[r²SCAN+D3(BJ)] C₅H₄N₂O₂ (space group P2₁/m, #11), -3% [010] uniaxial strain, lateral dimensions fixed: energy relative to the unstrained cell = 0.733 meV/atom, uniaxial stress, positive in tension = -0.851 GPa
[SOGGA] Se2 Si2 Ti1 Zr1 (space group P4mm, #99) (remark: without LO-TO splitting): top optical phonon = 373 cm-1
[WC] strontium diiodide (SrI₂) (space group P6₃/mmc, #194): energy of formation = -1.73 eV/atom; vs measured: SrI2 (Pbca): formation enthalpy = -567 kJ/mol (298 K)
[SevenNet-0 (machine-learned potential)] Si2 Sn3 (space group Imma, #74) (remark: without LO-TO splitting): top optical phonon = 406 cm-1
[DFT-PBEsol] Al1 In1 Ir2 Mg2 Ti2 (space group P-4m2, #115), (001)-plane biaxial strain: +0.5%: onset of strong absorption (10 per μm) = 1.365 eV, reflectance at 589 nm = 61.66 %, refractive index at 589 nm = 4.729, extinction coefficient at 589 nm = 4.064, refractive index at 193 nm = 1.789, extinction coefficient at 193 nm = 2.432
[r²SCANh] In2 Mg3 N8 P2 Zn1 (space group P1, #1), fixed Mg₃ZnGa₂P₂N₈ cell: calculated band gap = 3.55 eV
[DFT-r2SCAN] Al1 Co4 Ge1 Mn2 (space group P4/mmm, #123), uniaxially strained by -1.5% along [001]: net moment = 1.14 μB/atom
[DFT-PBEsol] Ge1 O5 Sc2 (space group C2/c, #15), +2% [010] uniaxial strain, lateral dimensions fixed: mean electron mass = 0.77 m_e
[DFT-HSE06] Ga1 O3 Sc1 (space group Cmcm, #63), fixed GaAlO₃ cell: calculated band gap = 4.89 eV
[SCAN] MoGa2SbO8 (space group Cmmm) (remark: not the ground state): calculated band gap = 0.97 eV
[mTASK] Al1 Ga1 S2 Se1 (space group Cmc2₁, #36), (010)-plane biaxial strain: +1.6% (remark: doubtful): mean electron mass = 0.46 m_e
[r²SCAN+D3(BJ)] C₂₆H₈F₄N₄S₂ (space group P2₁/c, #14), at 1 GPa: volume = 10.8 Å³/atom; vs measured: C26H8F4N4S2 (P21/c) at ambient pressure: volume = 12.05 Å³/atom (298 K, diffraction)